First-principles data

When Be₂Ga₅P₅Se₂ [Imm2] is calculated with HSE, the calculated Eg is 2.30 eV.
When Li₂CdSiSe₄ [P-42₁m] is calculated with HSE, the calculated Eg is 3.01 eV.
When VSe₂ [Pnnm] is calculated with HSE, the calculated Eg is 1.62 eV.
When Mg₂In₄SeS₇ [Cm] is calculated with HSE, the calculated Eg is 1.76 eV.
When CsSrI₃ [Cmcm] is calculated with HSE, the calculated Eg is 4.84 eV.
When NaSnP [P6₃mc] is calculated with HSE, the calculated Eg is 1.03 eV. When it is measured, the band gap is 0.95 eV (powder, diffuse reflectance).
When Ba₂Sc₂(B₂O₅)(BO₃)₂ [C2/c] is calculated with r²SCAN, the calculated Eg is 4.47 eV.
When HgZn7Sb16F64 [C2/m] is calculated with HSE, the calculated Eg is 4.50 eV.
We ran HSE on Rb2GdScO4 [P-31m] and found that its calculated Eg is 5.03 eV.
We ran HSEsol on scheelite-type HfSiO₄ [I4₁/a] and found that its calculated Eg is 6.74 eV. Experimentally, HfSiO4 (amorphous) has a band gap of 6.0 eV.
We ran HSE on Cs₂Pb₂O₃ [I4₁/a] and found that its calculated Eg is 3.31 eV.
We ran HSE on Hf₆InN [R-3] and found that its calculated Eg is 0.00 eV.